{"compound": "sodium rhodium selenide NaRhSe2", "space_group": "R-3m", "method": "PET-OMat-S (machine-learned potential)", "elastic tensor component C44 [GPa]": 19.27, "VRH Poisson's ratio": 0.292, "polycrystalline longitudinal sound velocity [km/s]": 3.940, "aggregate shear-wave velocity V_S [km/s]": 2.135, "Debye temperature from elastic constants [K]": 257.4}
{"compound": "BiOSbSr4", "space_group": "I4mm", "method": "MACE-MPA-0 (machine-learned potential)", "elastic tensor component C44 [GPa]": 20.88, "highest Gamma-point phonon wavenumber of the calculated cell [1/cm]": 248.9, "VRH Poisson's ratio": 0.243, "polycrystalline longitudinal sound velocity [km/s]": 3.713, "aggregate shear-wave velocity V_S [km/s]": 2.165, "Debye temperature from elastic constants [K]": 226.2}
{"compound": "wurtzite magnesium oxide", "space_group": "P63mc", "method": "r²SCAN", "elastic tensor component C44 [GPa]": 65.04, "VRH Poisson's ratio": 0.326, "polycrystalline longitudinal sound velocity [km/s]": 8.053, "aggregate shear-wave velocity V_S [km/s]": 4.092, "Debye temperature from elastic constants [K]": 600.0, "experimental value": "MgO (Fm-3m): Poisson's ratio = 0.173 (isotropic-solid value), transverse speed of sound = 5.76 km/s (293 K), Debye temperature = 942 K (from elastic constants, from Voigt-Reuss-Hill speeds of measured elastic constants); MgO (periclase, Fm-3m): longitudinal speed of sound = 9.7 km/s (298 K, VRH aggregate from single-crystal moduli)"}
{"compound": "yttrium silver telluride YAgTe2", "space_group": "P-3m1", "method": "GGA-PBEsol", "elastic tensor component C44 [GPa]": 23.20, "highest Gamma-point phonon wavenumber of the calculated cell [1/cm]": 178.3, "VRH Poisson's ratio": 0.326, "polycrystalline longitudinal sound velocity [km/s]": 3.584, "aggregate shear-wave velocity V_S [km/s]": 1.821, "Debye temperature from elastic constants [K]": 201.8}
{"compound": "intermetallic BaMg2CuIn", "space_group": "I4mm", "method": "MACE-MPA-0 (machine-learned potential)", "elastic tensor component C44 [GPa]": 21.14, "VRH Poisson's ratio": 0.301, "polycrystalline longitudinal sound velocity [km/s]": 3.433, "aggregate shear-wave velocity V_S [km/s]": 1.831, "Debye temperature from elastic constants [K]": 202.1}
{"compound": "Al2BiP", "space_group": "R-3m", "method": "SevenNet-l3i5 (machine-learned potential)", "elastic tensor component C44 [GPa]": 24.06, "highest Gamma-point phonon wavenumber of the calculated cell [1/cm]": 276.8, "VRH Poisson's ratio": 0.336, "polycrystalline longitudinal sound velocity [km/s]": 4.183, "aggregate shear-wave velocity V_S [km/s]": 2.081, "Debye temperature from elastic constants [K]": 250.4}
{"compound": "wurtzite indium arsenide", "method": "MACE-MPA-0+D3(BJ) (machine-learned potential)", "elastic tensor component C44 [GPa]": 19.37, "VRH Poisson's ratio": 0.331, "Vickers hardness predicted by an empirical model [GPa]": 3.326, "polycrystalline longitudinal sound velocity [km/s]": 3.986, "aggregate shear-wave velocity V_S [km/s]": 2.005, "Debye temperature from elastic constants [K]": 218.5, "experimental value": "InAs (F-43m): Poisson's ratio = 0.28 (polycrystal), microindentation hardness = 380 kgf/mm², longitudinal speed of sound = 4.35 km/s, transverse speed of sound = 2.35 km/s; InAs (sphalerite, F-43m): Debye temperature = 249 K (0 K)"}
{"compound": "intermetallic W4Cr", "space_group": "R-3m", "method": "MACE-MPA-0 (machine-learned potential)", "elastic tensor component C44 [GPa]": 145.7, "highest Gamma-point phonon wavenumber of the calculated cell [1/cm]": 257.0, "VRH Poisson's ratio": 0.319, "polycrystalline longitudinal sound velocity [km/s]": 5.518, "aggregate shear-wave velocity V_S [km/s]": 2.846, "Debye temperature from elastic constants [K]": 382.5}